Simulation summary

## romarchite (tin(II) oxide), freestanding sheet, number of layers: 2
LDA results
theoretical band gap E_g: 1.03 eV
experimental value: SnO (P4/nmm): optical gap = 4.2 eV (nanostructure, 1 layer, electron energy-loss onset)

## AgAs2CaCo(100) slab (I-4m2, tetragonal), 6.2 Å thick film
PW91 results
remark: doubtful: it includes the strain energy of another functional's geometry
surface energy γ: 0.59 J/m2